Crystal & Space group & Case & Functional & Remark & Result & expt. \\
\hline
tetragonal Sr$_{3}$PbTe$_{4}$ & #123 & neutral Pb vacancy, 32 atoms per supercell & DD-PBE0 & - & computed widest gap near the Fermi level 1.451 eV; computed gap between filled and empty levels 0.440 eV & - \\
tetragonal PbTiO$_{3}$ & #99 & Sb substituting for Pb, sublattice concentration 1/8 & LDA & doubtful & computed widest gap near the Fermi level 1.940 eV & - \\
Sc$_{2}$Se$_{3}$ & - & Pb substituting for Sc in a sheet, sublattice concentration 1/14 & r2SCAN & - & computed widest gap near the Fermi level 1.193 eV; computed gap between filled and empty levels 0.346 eV & - \\
chalcopyrite MgSiP$_{2}$ & - & Re substituting for Si, sublattice concentration 1/8 & GW (G0W0 from r²SCAN) & doubtful & computed widest gap near the Fermi level 0.897 eV & undoped MgSiP2 (chalcopyrite, I-42d): band gap 2.34 eV (UV-vis-NIR transmittance) \\
α-V2O5 & Pmmn & - & HSE06 & doubtful: it relaxed to a cell whose proportions differ from the given one's by over 8% & computed widest gap near the Fermi level 3.733 eV; computed gap between filled and empty levels 3.733 eV & optical gap 2.31 eV (powder, diffuse reflectance) \\
rhombohedral CaPS$_{3}$ & #148 & neutral interstitial Ca, 40 atoms per supercell & TM & doubtful: the moment doesn't fit the electron count, so bands are partly filled on this k-mesh & computed widest gap near the Fermi level 2.533 eV; computed gap between filled and empty levels 0.000 eV & - \\
MgGeP2 & I-42d & W substituting for Mg, 12.5% W & HSE06 & doubtful & computed widest gap near the Fermi level 0.799 eV & undoped MgGeP2 (sphalerite, F-43m): band gap 2.0 eV \\
Al2S2ClBr & Cm & Se substituting for S (site 2 of 2), 1 in 12 & HSE06+D3(BJ) & - & computed widest gap near the Fermi level 4.449 eV; computed gap between filled and empty levels 4.449 eV & - \\
Ga6TeSe5 & P3m1 & neutral Se vacancy (site 3 of 5), 36-atom cell & B3PW91 & - & computed widest gap near the Fermi level 1.173 eV; computed gap between filled and empty levels 1.173 eV & - \\
monoclinic SnSi$_{7}$Ge$_{8}$ & #5 & - & r2SCAN & - & computed widest gap near the Fermi level 0.670 eV; computed gap between filled and empty levels 0.670 eV & - \\
ZrS2Br2 & - & Sb substituting for S (site 1 of 2) in a sheet, 25% Sb & HISS & - & computed widest gap near the Fermi level 1.149 eV; computed gap between filled and empty levels 1.149 eV; net spin moment of the cell 1 μB; largest spin moment on one atom 0.175 μB & - \\
chalcopyrite AgAlTe$_{2}$ & - & Fe substituting for Al, x_Fe = 10% & B3PW91 & - & computed widest gap near the Fermi level 1.700 eV; computed gap between filled and empty levels 1.700 eV; net spin moment of the cell 5 μB; largest spin moment on one atom 3.615 μB & undoped AgAlTe2 (chalcopyrite, I-42d): band gap 2.2 eV \\